First-principles data

CrB-type strontium monogermanide by r2SCAN+rVV10 => shear modulus G 32 GPa, modulus of elasticity 77 GPa
monoclinic silver bismuth tungstate in C2/m by r²SCAN => ΔH_f -1.89 eV atom⁻¹
tetragonal Fe-Co compound Fe₂Co₃ in I4/mmm, (110)-oriented surface, slab: large by RPBE => RPBE ΔE_ads(*O) -0.343 eV
X2-Y2SiO5 in C2/c by PBEsol ΔSCF, scaled to measurement => predicted lowest Ce³⁺ 4f → 5d excitation energy 3.43 eV
B2 RuGa in Pm3̄m by r²SCAN => shear modulus G 104 GPa, modulus of elasticity 270 GPa
tetragonal Ti-Au-Ga compound TiAuGa₂ in P4/mmm by r²SCAN => ΔH_f -0.42 eV atom⁻¹
tetragonal Sc-Cu compound Sc₅Cu₂ in I4/mmm, (107)-oriented surface by r²SCAN => surface energy γ 1.27 J m⁻²
monoclinic InGaO3 in C2/m by DD-r2SCANH with spin-orbit coupling => theoretical band gap 4.64 eV; vs expt.: band gap = 3.3 eV (β-Ga2O3 type, approximate)
orthorhombic barium lutetium oxide Ba₂Lu₂O₅ in Ima2 by r²SCAN => shear modulus G 47 GPa, modulus of elasticity 122 GPa
Zr2InN in P63/mmc, (0001) surface, slab: large by RPBE => RPBE ΔE_ads(*H) -1.28 eV
ScWSi in Pnma by r²SCAN => rms electron velocity at the Fermi level 3.92 10⁵ m/s, intraband plasma frequency for a-axis polarisation 2.47 eV, unscreened plasma frequency along b 3.64 eV, ω_p,c 3.15 eV
BaMg6Ge2 in P4/mmm by r²SCAN => net spin moment 0.00 μB per atom
Y12Ag5In in Immm by r²SCAN => theoretical density 5.68 g/cc, energy relative to competing phases 33 meV per atom, cohesion energy 3.91 eV atom⁻¹, DOS(E_F) 0.80 per eV per atom
monoclinic calcium metavanadate in C2/m by HSE06 with spin-orbit coupling where it matters, over all directions => effective mass of electrons 6.15 mₑ
cubic ordered Mg₀.₂₅Cd₀.₇₅Te in P4̄3m by HSEsol => theoretical band gap 1.92 eV
scheelite erbium orthovanadate by r²SCAN (remark: 4f moments left out) => net spin moment 0.00 μB per atom